Computed values

When Li<sub>2</sub>Nb<sub>2</sub>O<sub>3</sub>S<sub>3</sub> [R3] is calculated with SevenNet-l3i5 (machine-learned potential) (remark: without LO-TO splitting), the highest-frequency Γ mode without LO–TO splitting is 704 1/cm. We ran MACE-MPA-0 (machine-learned potential) on Ga4Sb3Bi [Pmm2] (remark: without LO-TO splitting) and found that its highest-frequency Γ mode without LO–TO splitting is 197 1/cm. We ran MACE-MPA-0+D3(BJ) (machine-learned potential) on LiBiZr<sub>2</sub>S<sub>6</sub> [Pmm2] (remark: without LO-TO splitting) and found that its highest-frequency Γ mode without LO–TO splitting is 393 1/cm. When InAl<sub>3</sub>O<sub>6</sub> [R-3] is calculated with MACE-MPA-0 (machine-learned potential) (remark: without LO-TO splitting), the highest-frequency Γ mode without LO–TO splitting is 735 1/cm. When PtS [P4<sub>2</sub>/mmc] is calculated with GGA-PBEsol (remark: without LO-TO splitting), the highest-frequency Γ mode without LO–TO splitting is 477 1/cm. We ran r²SCAN on rock-salt BaSe [Fm-3m] (remark: without LO-TO splitting) and found that its highest-frequency Γ mode without LO–TO splitting is 107 1/cm. Experimentally, it has a highest zone-centre phonon of 100 cm⁻¹ (infrared reflection TO mode). We ran r²SCAN on BaSrTi<sub>2</sub>O<sub>6</sub> [Cm] (+3% biaxial strain parallel to (001)) (remark: without LO-TO splitting) and found that its highest-frequency Γ mode without LO–TO splitting is 741 1/cm. We ran SevenNet-l3i5+D3(BJ) (machine-learned potential) on CdHgSe<sub>2</sub> [P-4m2] (-1% biaxial strain parallel to (001)) (remark: without LO-TO splitting) and found that its highest-frequency Γ mode without LO–TO splitting is 182 1/cm. When phenacite-type Ge<sub>3</sub>N<sub>4</sub> is calculated with GGA-PBE (remark: without LO-TO splitting), the highest-frequency Γ mode without LO–TO splitting is 867 1/cm. In experiments on Ge3N4 (Fd-3m), the highest zone-centre phonon is 854 cm⁻¹ (polycrystal, Raman). When ScZnInO<sub>4</sub> [R3m] is calculated with LDA (remark: without LO-TO splitting), the highest-frequency Γ mode without LO–TO splitting is 644 1/cm. When Sc<sub>2</sub>VS<sub>4</sub>Cl<sub>2</sub> [I4/mmm] is calculated with PET-OMat-S (machine-learned potential) (remark: without LO-TO splitting), the highest-frequency Γ mode without LO–TO splitting is 378 1/cm. When SnS<sub>2</sub>O<sub>6</sub> [Pa-3] is calculated with MACE-MPA-0 (machine-learned potential) (remark: without LO-TO splitting), the highest-frequency Γ mode without LO–TO splitting is 906 1/cm. We ran GGA-PBE on ScIn<sub>2</sub>GaN<sub>4</sub> [Cm] (remark: without LO-TO splitting) and found that its highest-frequency Γ mode without LO–TO splitting is 614 1/cm. We ran MACE-MPA-0 (machine-learned potential) on Nb<sub>4</sub>AsP<sub>3</sub> [Cm] (remark: without LO-TO splitting) and found that its highest-frequency Γ mode without LO–TO splitting is 293 1/cm. We ran PET-OMat-S (machine-learned potential) on Y<sub>2</sub>CoTiO<sub>6</sub> [Fm-3m] (remark: without LO-TO splitting) and found that its highest-frequency Γ mode without LO–TO splitting is 864 1/cm. We ran PBE+D3 on a sheet of Bi2Te2Se (remark: without LO-TO splitting) and found that its highest-frequency Γ mode without LO–TO splitting is 155 1/cm.